DFT results

Task: estimate the r2SCAN result for SrPbW$_2$O$_8$ (space group I-4) (on the lattice of BaSrW2O8).
Answer: theoretical energy gap 4.2 eV

Q: What does LDA give for CIN (space group Pmmn)?
A: The theoretical minimum direct band gap is 3.961 eV.

Task: estimate the PBEsol result for In$_2$Ga$_3$Al$_3$As$_8$ (space group P3m1).
Answer: mean atomic volume 24 Å^3/atom

Q: What does PBEsol give for CsZnInCl6 (space group P312)?
A: The formation energy is -1.4 eV atom⁻¹.

Q: What does PBEsol give for spinel magnesium scandium sulfide (-1.5% uniaxial strain along [001])?
A: The mean atomic volume is 21 Å^3/atom.
Experiment gives unstrained MgSc2S4 (Fd-3m) a volume of 21.43 Å³/atom (diffraction).

Task: estimate the r2SCAN+D3(BJ) result for FeV$_2$S$_6$ (space group C2/m) (+2% uniaxial strain along [010]).
Answer: theoretical energy gap 0.0 eV

Q: What does BLYP+D3 give for Na2MgSnS4 (space group I-42m) (remark: doubtful)?
A: The directionally averaged hole effective mass (harmonic mean) is 1.143 m_e.

Q: What does PET-MAD-S 1.6 (machine-learned potential) give for Ir$_2$HgGa (space group Fm-3m) (remark: without LO-TO splitting)?
A: The ω$_{max}$(Γ) is 171 cm⁻¹.